CoF3 (R-3c) / DFT (PBEsol) / net magnetic moment μ: 0.7 μ_B/atom
4H-SiC (P63mc), at 10 GPa / DFT (PBE) / V/N: 10 A^3/atom; vs expt.: SiC (R3m) at ambient pressure: volume 10.33 Å³/atom (diffraction)
Al2GaInN4 (Cm), +4.5% [001] uniaxial strain / DFT (PBE) / distance from gallium to the furthest atom in its first coordination sphere: 2.106 Å / average strain perpendicular to the loading direction: -1.070 %
In4Ag6AuNi (Cm), (010) plane strained biaxially by -1% / r2SCAN meta-GGA / computed energy band gap: 0.0 eV
Pb2CdMgO4 (P4mm) / DFT-LDA (remark: doubtful: it includes the strain energy of another functional's geometry) / formation energy per atom: -1.5 eV/atom
ordered Si1.5Ge0.5C (Pmm2), (010) plane strained biaxially by +0.8% / DFT (PBEsol) (remark: doubtful: the k-mesh, or the interpolation on it, may be too coarse) / a-axis lattice constant: 3.114 Å / unit-cell edge length b: 10.52 Å / unit-cell edge length c: 4.844 Å / mass density: 3.785 g/cm^3 / average nearest-neighbor distance: 1.989 Å / d_min(Ge–first shell): 2.316 Å
CuSbF2Br2 (P4mm) / revPBE+D3(BJ) / density of states N(E) averaged over approximately EF ± 0.2 eV: 0.137 states/eV per atom
Cu3Ni3LiGe (Amm2) / MACE-MPA-0 (machine-learned potential) / V/N: 12 A^3/atom
MgSn5O6 (P4mm), +1.5% biaxial strain in the (001) plane, other dimensions held / r2SCAN+rVV10 / hole effective mass (harmonic mean over directions): 1.403 mₑ
Ag12Sn3Sb (Pmm2), -3% uniaxial strain along [100] / DFT (PBEsol) / V/N: 18 A^3/atom
GaSc2N3 (I4/mmm) / SevenNet-l3i5 (machine-learned potential) / V/N: 11 A^3/atom
hexagonal Ge2Sb2Te5 (P-3m1), (0001) plane strained biaxially by -2.4% / rVV10 / V/N: 31 A^3/atom